Relaxed structures from a DFT study of vanadium (V, which isn't a vacancy) on Y's site in YOF (R-3m)

They can include metastable forms and reference structures, such as a clean host or a free molecule. Learned potentials proposed many of the starting structures, and made any amorphous part.

A periodic cell (F22O22VY21, charge -4, net moment 4 μB), relaxed in DD-RSH-CAM:
66
Lattice="7.5924 -6.5752 0 -7.5924 -2.1917 6.2998 -1.8981 -7.6711 -6.2998" pbc="T T T"
F 0.037 -8.774 -5.632
Y 1.932 -9.871 -4.565
Y 3.805 -13.247 -4.479
Y -1.991 -9.827 -4.503
O -1.798 -7.631 -4.077
O 3.823 -10.954 -3.999
O 0.044 -10.925 -3.999
O 1.947 -7.708 -4.025
O -0.008 -13.143 -2.294
O -1.822 -10.01 -2.28
O 1.938 -9.873 -2.31
O 5.709 -9.827 -2.319
O 3.725 -6.613 -2.253
O 0.219 -6.45 -2.334
O -3.869 -6.44 -2.251
V -2.568 -8.067 -2.174
Y -3.807 -10.869 -1.81
Y -5.643 -7.713 -1.793
Y 0.037 -10.961 -1.731
Y 3.843 -10.928 -1.712
Y 1.861 -7.687 -1.714
Y -0.005 -4.399 -1.725
F -5.701 -12.087 -0.686
F -1.881 -12.094 -0.662
F 1.855 -12.049 -0.653
F -7.598 -8.753 -0.681
F 3.815 -8.769 -0.67
F -0.016 -2.173 -0.675
F 0.175 -8.874 -0.597
F -3.825 -8.774 -0.583
F 1.966 -5.421 -0.629
F -1.873 -5.259 -0.585
F 5.677 -7.662 0.591
F -1.895 -14.249 0.678
F -3.788 -10.985 0.655
F -0.025 -10.991 0.71
F -5.698 -7.662 0.701
F -1.887 -7.676 0.734
F 1.921 -7.633 0.691
F -3.887 -4.377 0.688
F 3.846 -4.36 0.701
F 0.075 -4.341 0.698
Y -1.907 -12.091 1.717
Y -0.049 -8.717 1.74
Y -1.908 -5.586 1.745
Y -5.729 -5.43 1.741
Y 1.898 -5.416 1.739
Y -7.539 -8.758 1.788
Y -3.722 -8.722 1.786
Y 3.885 -8.709 1.804
O -1.926 -3.427 2.214
O -1.901 -9.938 2.255
O 1.865 -9.846 2.3
O -7.61 -6.548 2.285
O -3.883 -6.53 2.283
O 0.065 -6.532 2.274
O 3.698 -6.513 2.257
O 0.05 -8.788 4.029
O -5.703 -5.483 4.007
O -1.892 -5.404 4.03
O -3.907 -2.253 4.046
Y -1.9 -9.784 4.497
Y -3.726 -6.599 4.529
Y -0.044 -6.579 4.53
Y -5.72 -3.32 4.576
F -1.897 -7.664 5.666

A periodic cell (F22O22VY21, charge -3, net moment 3 μB), relaxed in DD-RSH-CAM:
66
Lattice="7.5924 -6.5752 0 -7.5924 -2.1917 6.2998 -1.8981 -7.6711 -6.2998" pbc="T T T"
F 0.046 -8.78 -5.633
Y -1.882 -9.86 -4.556
Y 1.937 -9.871 -4.551
Y 3.796 -13.182 -4.543
O -1.85 -7.66 -4.1
O 0.056 -10.942 -4.007
O 3.83 -10.947 -4.019
O 1.939 -7.709 -4.019
O 0.015 -13.129 -2.286
O -1.864 -10.032 -2.317
O 1.936 -9.868 -2.308
O 5.695 -9.834 -2.314
O -3.884 -6.458 -2.303
O 0.215 -6.469 -2.343
O -5.741 -9.806 -2.249
V -2.56 -8.074 -2.176
Y -3.857 -10.996 -1.831
Y 0.019 -10.93 -1.723
Y 3.828 -10.943 -1.734
Y 1.896 -7.659 -1.727
Y 5.695 -7.658 -1.743
Y -5.68 -7.646 -1.749
Y -0.036 -4.427 -1.725
F -1.892 -12.099 -0.664
F -7.608 -8.761 -0.691
F 3.809 -8.764 -0.675
F -0.024 -2.151 -0.665
F -5.682 -12.075 -0.642
F 1.872 -12.037 -0.64
F -3.809 -8.766 -0.606
F 0.167 -8.846 -0.619
F 1.977 -5.455 -0.634
F -1.899 -5.27 -0.58
F -1.891 -14.245 0.691
F -3.779 -10.975 0.657
F -0.034 -10.974 0.703
F -5.717 -7.675 0.693
F 5.659 -7.66 0.658
F 1.926 -7.634 0.703
F -3.869 -4.368 0.668
F 0.086 -4.358 0.694
F 3.845 -4.375 0.705
F -1.898 -7.65 0.878
Y -1.885 -12.056 1.725
Y -3.778 -8.782 1.739
Y -0.033 -8.72 1.706
Y -1.962 -5.486 1.748
Y 1.909 -5.461 1.745
Y -7.565 -8.755 1.795
Y 3.808 -8.807 1.802
Y -5.672 -5.427 1.794
O -1.851 -3.305 2.207
O -1.899 -9.877 2.298
O 1.811 -9.807 2.278
O -3.849 -6.639 2.284
O 3.756 -6.559 2.287
O -7.613 -6.545 2.285
O 0.034 -6.546 2.304
O -3.776 -8.756 4.009
O -0.017 -8.756 4.001
O -1.833 -5.54 4.017
O -5.784 -5.506 4.052
Y -3.808 -6.503 4.52
Y -5.667 -3.314 4.526
Y 0.034 -6.577 4.564
F -1.886 -7.671 5.624
